FeTeCl7 (P1): calculated and measured properties

Volume: calculated: r²SCAN+U+rVV10 28.16 Å³/atom; PET-OMat-S+D3(BJ) (machine-learned potential) 28.26 Å³/atom; rev-vdW-DF2 27.72 Å³/atom; r²SCAN+D3(BJ) 28.07 Å³/atom; r²SCAN+rVV10 28.01 Å³/atom | measured: 29.35 Å³/atom (diffraction)